Simulation summary

orthorhombic Al<sub>2</sub>Te<sub>2</sub>Se (Imm2, orthorhombic) by HSEsol → E<sub>form</sub> -0.7 eV atom⁻¹
rhombohedral Ba<sub>3</sub>Gd<sub>4</sub>O<sub>9</sub> (R3, rhombohedral) by PBE → D<sub>calc</sub> 6.83 g/cm3, energy relative to competing phases 22 meV/atom, cohesive energy 6.13 eV atom⁻¹
monoclinic BiRuSe (P2<sub>1</sub>/c, monoclinic) by r²SCAN+rVV10 → E<sub>form</sub> -0.3 eV atom⁻¹
LiTaCo2H6 (Fm-3m) by r2SCAN → shear modulus G 47 GPa, tensile modulus 130 GPa
orthorhombic Nb<sub>3</sub>Ru (Cmmm, orthorhombic) by r2SCAN → total magnetic moment per atom 0.0 μB/atom
trigonal Sc<sub>2</sub>CuGa<sub>3</sub> (P3m1, trigonal) by r2SCAN → average volume per atom 17 A^3/atom
hexagonal cesium manganese fluoride (P6<sub>3</sub>/mmc, hexagonal) by r²SCAN+U → largest local moment 4.29 Bohr magnetons, volume magnetization μ<sub>0M</sub> 0.00 T, energy advantage of parallel spin alignment over the best alternative arrangement -18 meV per magnetic atom; vs experiment: CsMnF3 (Pm-3m): ordered moment 4.77 μB (for Mn, 10 K, neutron powder diffraction)
barium cobalt molybdenum oxide (Ba2CoMoO6) (I4/mmm, #139) by r2SCAN → E<sub>form</sub> -2.5 eV atom⁻¹
rhombohedral Li<sub>2</sub>TaF<sub>7</sub> (R3m, rhombohedral) by r2SCAN → D<sub>calc</sub> 3.38 g/cm3, cohesive energy 5.08 eV atom⁻¹
orthorhombic lithium tetrafluoroborate (Pmn2<sub>1</sub>, orthorhombic) by r²SCAN0 → theoretical lowest direct bandgap 13.06 eV, D<sub>calc</sub> 2.71 g/cm3, energy relative to competing phases 11 meV/atom; vs experiment: LiBF4 (P3121): density 1.967 g/cm³
triclinic AlWF<sub>6</sub> (P-1, triclinic) by r²SCAN+U → D<sub>calc</sub> 5.46 g/cm3, energy relative to competing phases 116 meV/atom
K2CaZrSe4 (C2/c) by HSE06 → theoretical band gap 2.4 eV
orthorhombic thallium manganese chloride (Pnma, orthorhombic) by r²SCAN+U+rVV10 → D<sub>calc</sub> 4.92 g/cm3, energy relative to competing phases 9 meV/atom; vs experiment: TlMnCl3 (phase not stated): density 4.856 g/cm³ (298 K, from lattice constants)
triclinic SiICl (P-1, triclinic) by rev-vdW-DF2 → D<sub>calc</sub> 3.36 g/cm3, energy relative to competing phases 242 meV/atom
rhombohedral Ni<sub>3</sub>Be<sub>8</sub>B (R3m, rhombohedral) by r2SCAN → total magnetic moment per atom 0.0 μB/atom
dolomite CaMg(CO3)2 (R-3) by HSE06 → static ε<sub>r</sub> 7; vs experiment: static permittivity 6.8 (dolomite)
alpha-PbF2 (Pnma) by r²SCAN+rVV10 → average volume per atom 16 A^3/atom; vs experiment: volume 15.91 Å³/atom (diffraction)
tetragonal BaAl<sub>2</sub>Te<sub>4</sub> (P4/nbm, tetragonal) by AFQMC on cohesion (against r²SCAN) → ΔE<sub>coh</sub> (AFQMC − DFT) 0.04 eV atom⁻¹
tetragonal Li<sub>2</sub>Mn<sub>2</sub>O<sub>3</sub> (I-4m2, tetragonal), start: HSE06 by G₀W₀@HSE06 → QP energy gap E<sub>g</sub> from HSE06-based G0W0 3.80 eV, minimum direct quasiparticle gap within a single spin channel (G_0W_0, HSE06 starting point) 4.00 eV, CBM spin splitting ΔE<sub>CBM</sub> (G₀W₀/HSE06) 0.00 eV, energy separation between spin-up and spin-down valence band maxima from one-shot GW on HSE06 0.00 eV
hexagonal Ta<sub>5</sub>B<sub>12</sub> (P6/mmm, hexagonal) by PBE → average volume per atom 9 A^3/atom
orthorhombic RbAuO<sub>2</sub> (Cmcm, orthorhombic) by r2SCAN → average volume per atom 22 A^3/atom; vs experiment: volume 20.89 Å³/atom (diffraction)
cubic ZrAg<sub>2</sub>Cd (Fm-3m, cubic) by r2SCAN → E<sub>form</sub> -0.1 eV atom⁻¹
hexagonal ZrBeSi (P6<sub>3</sub>/mmc, hexagonal) by PBE → E<sub>form</sub> -0.8 eV atom⁻¹
orthorhombic Li<sub>2</sub>ZrSe<sub>2</sub>S (Immm, orthorhombic) by HSE06 → average volume per atom 20 A^3/atom